{"compound": "OsTh4CSb2", "space_group": "P-3m1", "system": "(10-11)-oriented surface", "method": "r2SCAN", "surface energy [J/m2]": 0.89}
{"compound": "CoKO2", "space_group": "P4/nmm", "method": "r2SCAN+U+rVV10", "volume [Å³/atom]": 14.1, "measured": "volume 14.36 Å³/atom (diffraction)"}
{"compound": "BeZn2O3", "space_group": "Imm2", "method": "HSE06", "volume [Å³/atom]": 10.0}
{"compound": "Li4CuZnSi2", "space_group": "P-4m2", "method": "r2SCAN", "volume [Å³/atom]": 12.8}